Calculated properties

| compound | symmetry | system | measured | method | remark | result |
|---|---|---|---|---|---|---|
| Ti6AlSiC4 | P-6m2 | under 8 GPa pressure | - | PBE | - | density of states within about 0.4 eV of the Fermi level 0.304 states/eV per atom |
| SnCSe4 | C2 | under 7.5 GPa pressure | - | PBE | - | density of states within about 0.4 eV of the Fermi level 0.394 states/eV per atom |
| Chevrel-phase NaMo6Se8 | - | (10-10) biaxial strain, ε = +2% | - | vdW-DF-cx | - | density of states within about 0.4 eV of the Fermi level 0.524 states/eV per atom |
| NbSb2O6 | Pbca | keeping the NbBi2O6 lattice | - | PBEsol | - | density of states within about 0.4 eV of the Fermi level 0.301 states/eV per atom |
| Hf2WVO8 | C2/m | (001) biaxial strain, ε = -3% | - | PBEsol | - | density of states within about 0.4 eV of the Fermi level 0.430 states/eV per atom; spin polarisation near the Fermi level 53.60 %; largest spin moment on one atom 2.013 μB |
| MgCdCu2O4 | Pm | ordered Pm structure with 62% unlike-atom pairs | - | PBE+D3 | doubtful | density of states within about 0.4 eV of the Fermi level 0.517 states/eV per atom; spin polarisation near the Fermi level -38.14 % |
| SrZn2 | Cmmm | - | - | SCAN | - | density of states within about 0.4 eV of the Fermi level 0.653 states/eV per atom |
| fcc Co | - | ferromagnetic (111) sheets with alternating magnetization | Co (cubic close-packed (fcc), nanocrystalline, Fm-3m): ordered moment = 1.8 μB (film, 21.6 nm, for Co, 300 K, SQUID magnetometry) | PBE | - | density of states within about 0.4 eV of the Fermi level 2.130 states/eV per atom; largest spin moment on one atom 0.000 μB |